At the LDA level, wurtzite InP shows a calculated band gap of 0.3 eV. As measured, InP (P63mc) has a band gap of 1.42 eV (nanostructure, 300 K, photoluminescence). At the PBE level, Pd3Cu [Cmmm] ((001) biaxial strain, ε = -0.8%) shows a density of states within about 0.2 eV of the Fermi level of 1.147 states/eV per atom, a mean Fermi velocity of 3.182 10⁵ m/s and a mean in-plane stress, positive in tension of -2.082 GPa. At the LDA level, VCo2NiSi2 [Pmc21] ((001) biaxial strain, ε = +0.8%) shows a net magnetic moment of 0.3 μB per atom. According to PBEsol, ordered In0.5Al0.5P0.5Sb0.5 [P-4m2] (-3% uniaxial deformation along [100]) has a lowest optical phonon at the zone centre (negative if imaginary) of 41.80 cm⁻¹. At the PBEsol level, TiGaO3 [R3c] shows a volume of 10 Å³ per atom. According to PBEsol, Li2BiNbO6 [R-3] has a calculated band gap of 1.5 eV. According to PBE, ordered AgAuTe0.5Se0.5 [Amm2] has a volume of 26 Å³ per atom. According to MACE-MPA-0 (machine-learned potential), SrGe2Si2 [P-3m1] has a bulk modulus of 46 GPa. At the PBE level, SrZrFe4 [F-43m] (at 8 GPa) (remark: doubtful) shows a density of states at the Fermi level of 1.437 states/eV per atom and a spin polarisation near the Fermi level of -31.61 %. At the PBE level, MgBiSbSe4 [C2/m] (-1% uniaxial deformation along [100]) shows a longest distance from Se to its first shell of neighbours of 3.150 Å and a mean transverse strain of 0.299 %. According to AM05+U, BeHgF3 [Pm-3m] has a density of states within about 0.2 eV of the Fermi level of 0.342 states/eV per atom. At the SevenNet-0 (machine-learned potential) level, InAl3O6 [R3] shows an elastic constant C44 of 84.47 GPa, a Poisson's ratio (Hill average) of 0.287, a longitudinal speed of sound in a polycrystal of 8.046 km/s, a transverse speed of sound in a polycrystal of 4.397 km/s and an elastic Debye temperature of 684.2 K. According to PET-MAD-S 1.6 (machine-learned potential), CSi2 [Imm2] (remark: without LO-TO splitting) has a highest zone-center phonon frequency of 758 cm⁻¹. At the PBEsol level, ScInN2 [P4/mmm] (remark: doubtful) shows a static dielectric constant of 64. At the PBEsol level, ordered Hf0.5Zr0.5O2 [I41/a] shows a static dielectric constant of 56. In experiments on Hf0.5Zr0.5O2 (alloy, Pca21), the static permittivity is 36 (10 nm film, 1 kHz, zero bias, oxygen-rich (10 s ozone dose), ferroelectric, small-signal capacitance). At the r2SCAN level, YScIn2N4 [Pm] shows a lattice constant a of 5.731 Å, a lattice constant b of 3.339 Å, a lattice constant c of 10.92 Å, a density of 6.763 g/cm³, a mean distance to the nearest neighbour of 2.315 Å and a β of the conventional cell of 99.60 °. According to mBJ, ordered MgSn0.5Si0.5O3 [Cm] has a calculated band gap of 4.1 eV. According to PW91, Zr2As2S [P63/mmc] has a calculated band gap of 0.0 eV. According to PET-OMat-S (machine-learned potential), ordered In0.75Al0.25Sb0.75As0.25 [Pm] has a shear modulus (Hill average) of 21.50 GPa and a Young's modulus (Hill average) of 55.08 GPa. According to PBE, wurtzite SiGe [P63mc] has a shear modulus (Hill average) of 55.75 GPa, a Young's modulus (Hill average) of 133.7 GPa and an energy relative to the R-3m structure of 16.95 meV/atom. According to PBE, marcasite-type OsAs2 has an elastic Debye temperature of 421.4 K. At the PBE level, cubic SrTiO3 [Pm-3m] (-3% biaxial strain in the (001) plane) shows an energy relative to the unstrained cell of 27.19 meV/atom and a mean in-plane stress, positive in tension of -12.35 GPa. According to PBE0@PBE, SnSiO4 [Cmmm] (+1.5% biaxial strain in the (010) plane) has a calculated band gap of 4.4 eV. According to MACE-MPA-0 (machine-learned potential), LaPt4In [F-43m] ((001) biaxial strain, ε = -1%) has an energy relative to the unstrained cell of 2.064 meV/atom and a mean in-plane stress, positive in tension of -1.741 GPa. According to rVV10, Pb2ZnF6 [I4/mmm] has a lattice constant a of 4.022 Å, a lattice constant c of 15.81 Å, a density of 7.709 g/cm³, a mean distance to the nearest neighbour of 2.239 Å, a shortest distance from Zn to its first shell of neighbours of 2.011 Å and a longest distance from Zn to its first shell of neighbours of 2.029 Å. According to rev-vdW-DF2, PbZnBiCl [P-6m2] has a formation energy of -0.4 eV per atom. According to r2SCAN, CsCl-type YZn ((111) biaxial strain, ε = -2%) has a volume of 22 Å³ per atom. Experiment gives unstrained YZn (Pm-3m) a volume of 22.90 Å³/atom (diffraction). According to PBE, FePb2TaO6 [Fm-3m] (remark: not the ground state; doubtful: the gap is so narrow that the bands may be inverted) has a mean electron effective mass of 0.90 electron masses. According to PET-OMAD-S (machine-learned potential), TlReS4 [I41/amd] (external pressure of 3 GPa) has a volume of 25 Å³ per atom. According to HSE06, PbSbO3 [Fm-3m] has a calculated band gap of 0.6 eV. According to PBEsol, K2CuFeH6 [P4/mmm] has a density of states within about 0.2 eV of the Fermi level of 0.445 states/eV per atom, a spin polarisation near the Fermi level of -78.76 % and a largest spin moment on one atom of 1.778 μB. According to PBEsol, YScInN3 [C2/m] (ordered, space group C2/m, 57% unlike pairs) has a formation energy of -1.2 eV per atom.